Simulation summary

When ordered Sn0.2Ge0.1Si0.7 (Imm2) is calculated with PET-OMAD-S (machine-learned potential), the mean atomic volume is 22.8 Å3/atom.
Measurements on unstrained AlSb (F-43m) find a volume of 28.86 Å³/atom (diffraction). We ran PBEsol on AlSb (F-43m) (-1.2% biaxial strain in the (001) plane) and found that its mean atomic volume is 29.0 Å3/atom.